Compound  Symmetry  System  Method  Remark  Result  observed
CoPt2Si6  I4/mmm  -  PBEsol  -  average volume per atom 14.7 Å³/atom  -
Sn3SiGe4  P3m1  -  PBE  -  DOS near EF (about ±0.2 eV) 0.177 states/eV per atom  -
Rh2O3(II)-type gallium sesquioxide  -  -  PBEsol  -  effective mass of electrons 0.20 m0  Ga2O3 (β, C2/m): electron mass = 0.28 m_e (isotropic average, n-type, optical Hall effect)
intermetallic ThAl  Cmcm  -  r2SCAN+SOC  -  DOS near EF (about ±0.2 eV) 0.960 states/eV per atom; avg. Fermi velocity vF 3.493 10⁵ m/s  -
ordered HgS0.6Se0.4  Cm  -  PET-OMat-S (machine-learned potential)  -  bulk modulus B0 45 GPa  -
CaPbZr2O6  Pmm2  -  r2SCAN+rVV10  -  formation energy per atom -3.14 eV/atom  -
KLaSiS4  P21/m  +2.4% biaxial strain in the (001) plane  PBEsol  doubtful  hole effective mass (harmonic mean over directions) 0.736 m0  -
KTaO3  Pm-3m  -3% biaxial strain in the (001) plane, other dimensions held  PET-OMat-S (machine-learned potential)  without LO-TO splitting  highest phonon wavenumber at q = 0 (without LO–TO splitting) 629 1/cm  unstrained KTaO3 (Pm-3m): highest zone-centre phonon = 543 cm⁻¹ (powder, 300 K, infrared reflectivity)
LiSrGaP2 (lithium strontium gallium phosphide)  I-4m2  +2% uniaxial strain along [110]  WC  -  E(ε) − E(0) 1.811 meV/atom; uniaxial stress σ (positive in tension) 1.510 GPa  -
Ni2NCl  P-4m2  -  LDA  -  lowest zone-center optical phonon frequency (negative if imaginary) 140.1 1/cm  -
Co2ZrSi2 (cobalt zirconium silicide)  I4/mmm  -1.5% uniaxial strain along [001]  PBEsol  -  DOS near EF (about ±0.2 eV) 0.543 states/eV per atom; E(ε) − E(0) 2.809 meV/atom; uniaxial stress σ (positive in tension) -4.040 GPa  -
Bi2RuLaO6  R3  -  MACE-MPA-0 (machine-learned potential)  -  formation energy per atom -1.72 eV/atom  -
ordered Ba0.5Sr0.5ZrO3  Pmm2  -  PBEsol  -  average volume per atom 14.4 Å³/atom  -
intermetallic Pt3Ni  Pm-3m  on the lattice of Fe3Ni  PBEsol  -  magnetic moment 0.14 μ_B/atom  -
cubic perovskite yttrium monoaluminate  Pm-3m  -  PBEsol  -  average volume per atom 9.9 Å³/atom  YAlO3 (P63/mmc): volume = 12.34 Å³/atom (diffraction)
tausonite (strontium titanium trioxide)  -  -  PBEsol  -  average volume per atom 11.8 Å³/atom  volume = 11.91 Å³/atom (diffraction)
Co  Fm-3m  spins ferromagnetic  SCAN  -  magnetic moment 1.82 μ_B/atom  Co (close-packed cubic, Fm-3m): saturation moment per atom = 1.7 μB
intermetallic CaCr4Zn8  I4/mmm  -  PBE  -  formation energy per atom 0.12 eV/atom  -
ScBiIn2O6 (scandium bismuth indium oxide)  P-3m1  -  MACE-MPA-0 (machine-learned potential)  -  formation energy per atom -2.03 eV/atom  -
ordered NbAs0.75P0.25  P1  P1 order with 38% unlike pairs  PBEsol  -  total-energy difference E − E(ordered Cm) 0.282 meV/atom  -
Sr2TeO5  C2/c  -  PBEsol  -  crystallographic density Dx 5.606 g/cc; ⟨dNN⟩ 2.067 Å; a-axis length 12.41 Å; lattice parameter b 5.860 Å; c lattice constant 7.452 Å; ∠(a, c) of the conventional cell 123.2 °  -
ordered MnSe0.5Te0.5  P-6m2  -  LDA (VWN)  doubtful  DOS near EF (about ±0.2 eV) 0.160 states/eV per atom  -
PtPdF8 (platinum palladium fluoride)  C2  -  PET-MAD-S 1.6 (machine-learned potential)  without LO-TO splitting  highest phonon wavenumber at q = 0 (without LO–TO splitting) 659 1/cm  -
In5NP3As  Imm2  -  PBEsol  -  G_Hill 31.47 GPa; Hill Young's modulus EH 82.47 GPa; Hill-averaged Poisson ratio 0.310; Vickers hardness predicted by an empirical model 4.751 GPa; vL (polycrystal) 4.635 km/s; isotropic aggregate VS 2.430 km/s  -
TiSSe  -  sheet, +1.2% biaxial strain in its plane  PBE  -  ⟨dNN⟩ 2.478 Å; distance between the outermost atomic planes 2.926 Å; smallest first-neighbour distance of sulfur 2.420 Å; longest S bond length in the first coordination shell 2.420 Å  -
ordered SnPbSe1.5Te0.5  P4/mmm  -  LDA  without LO-TO splitting  highest phonon wavenumber at q = 0 (without LO–TO splitting) 112 1/cm  -
CsHgAs3O6  R3  -  MACE-MPA-0 (machine-learned potential)  -  average volume per atom 21.5 Å³/atom  -
ordered Hf0.5Zr0.5SeTe  P2/m  +1.2% uniaxial strain along [001]  r2SCAN+D3(BJ)  -  longest Te bond length in the first coordination shell 2.906 Å; average strain perpendicular to the loading direction -0.204 %  -
BeZn3Te4  P3m1  +5.4% shear strain between [1-100] and [0001]  r2SCAN  -  lowest zone-center optical phonon frequency (negative if imaginary) 36.12 1/cm  -
Mg3P2 (trimagnesium diphosphide)  Pn-3m  -  r2SCAN  -  lowest zone-center optical phonon frequency (negative if imaginary) 36.17 1/cm  -
Cs3Mg2NiF9 (cesium magnesium nickel fluoride)  P63/mmc  -  PBE+U  -  maximum local spin moment 1.850 Bohr magnetons  -
Sr2MnFeO6 (strontium manganese iron oxide)  P4/mmm  +1.6% biaxial strain in the (100) plane  PBEsol  -  DOS near EF (about ±0.2 eV) 0.282 states/eV per atom; maximum local spin moment 2.886 Bohr magnetons; E(ε) − E(0) 5.472 meV/atom; avg. in-plane stress (+ = tension) 5.229 GPa  -